Benchmark for Mn(SCN)2·4H2O (P21/c)

Volume
- calculated, r2SCAN+rVV10: 12.09 Å³/atom
- expt.: 13.06 Å³/atom (diffraction)